DFT-PBEsol run on Nb2MoO8 (Cmm2) finished: cell volume per atom = 13.8 Å³/atom
r2SCANh run on Ca1 N2 Sn1 (P4/nmm, no. 129) finished: calculated VBM–CBM gap = 1.56 eV [expt.: Ca1 N2 Sn1 (R-3m): band gap 2.3 eV (UV-vis diffuse reflectance)]
DFT-PBEsol run on Al1 H5 Na2 (P4/mmm, no. 123) finished: electron effective mass m* = 0.43 m_0
DFT (r2SCAN) run on Fe3 Ir2 Ni3 Pt4 (P2/m, no. 10), in the unit cell of Fe3Co2Pt4Ni3 finished: magnetization M = 1.28 μ_B/atom